Simulation summary

r2SCAN meta-GGA run on Ba2CuZnGe2 in P-6m2, No. 187 finished: basal-plane ρ_e-ph at 300 K = 26.93 micro-ohm cm, λ = 0.299
r2SCAN meta-GGA run on CaTaIr in P4/nmm, No. 129 finished: basal-plane ρ_e-ph at 300 K = 12.15 micro-ohm cm, phonon-induced electrical resistivity in the c direction at 300 K = 68.42 micro-ohm cm, λ = 0.224, mean free path of electrons at 300 K = 10.17 nm
DFT (PBEsol) run on Mg5Si in P-62m, No. 189 (remark: doubtful: two programs disagree under PBEsol) finished: basal-plane ρ_e-ph at 300 K = 16.03 micro-ohm cm, phonon-induced electrical resistivity in the c direction at 300 K = 14.27 micro-ohm cm, λ = 0.505
DFT (PBEsol) run on HfZrMoAu in P4mm, No. 99, fixed HfZrMoRh cell finished: basal-plane ρ_e-ph at 300 K = 24.54 micro-ohm cm, phonon-induced electrical resistivity in the c direction at 300 K = 19.20 micro-ohm cm, λ = 0.510, mean free path of electrons at 300 K = 4.869 nm
r2SCAN meta-GGA run on CdAg6Al in P4/mmm, No. 123 finished: basal-plane ρ_e-ph at 300 K = 6.154 micro-ohm cm, phonon-induced electrical resistivity in the c direction at 300 K = 5.303 micro-ohm cm, λ = 0.313, mean free path of electrons at 300 K = 17.74 nm
DFT (PBEsol) run on LaNi2P2 in I4/mmm, No. 139, pressure: 5 GPa finished: basal-plane ρ_e-ph at 300 K = 24.43 micro-ohm cm, phonon-induced electrical resistivity in the c direction at 300 K = 14.64 micro-ohm cm, λ = 0.304, mean free path of electrons at 300 K = 8.779 nm; vs observed: LaNi2P2 (I4/mmm) at ambient pressure: resistivity = 152 μΩ cm (polycrystal, 300 K, four-probe ac)
r2SCAN meta-GGA run on Ba2SrAg in P4/mmm finished: basal-plane ρ_e-ph at 300 K = 38.19 micro-ohm cm, phonon-induced electrical resistivity in the c direction at 300 K = 46.57 micro-ohm cm, λ = 0.276, mean free path of electrons at 300 K = 7.383 nm
r2SCAN meta-GGA run on Y2Pt3PdZn2 in P3m1, No. 156 finished: basal-plane ρ_e-ph at 300 K = 13.42 micro-ohm cm, phonon-induced electrical resistivity in the c direction at 300 K = 21.32 micro-ohm cm, λ = 0.249, mean free path of electrons at 300 K = 10.98 nm
DFT (PBEsol) run on CuNiSb in P4/nmm, No. 129, fixed RhNiSb cell finished: basal-plane ρ_e-ph at 300 K = 17.68 micro-ohm cm, phonon-induced electrical resistivity in the c direction at 300 K = 16.86 micro-ohm cm, λ = 0.372, mean free path of electrons at 300 K = 6.288 nm
DFT (PBEsol) run on AgSb2 in P-3m1 finished: basal-plane ρ_e-ph at 300 K = 13.69 micro-ohm cm, phonon-induced electrical resistivity in the c direction at 300 K = 15.37 micro-ohm cm, λ = 0.717, mean free path of electrons at 300 K = 7.544 nm
r2SCAN meta-GGA run on ordered Zr0.5Ti0.5ZnSi2 in P4mm, No. 99 finished: basal-plane ρ_e-ph at 300 K = 33.50 micro-ohm cm, phonon-induced electrical resistivity in the c direction at 300 K = 94.27 micro-ohm cm, λ = 0.260, mean free path of electrons at 300 K = 7.857 nm
r2SCAN meta-GGA run on V3C2Si in P63/mmc, No. 194, fixed Ti3C2Si cell (remark: doubtful) finished: basal-plane ρ_e-ph at 300 K = 61.11 micro-ohm cm, phonon-induced electrical resistivity in the c direction at 300 K = 173.7 micro-ohm cm, λ = 1.208, mean free path of electrons at 300 K = 1.372 nm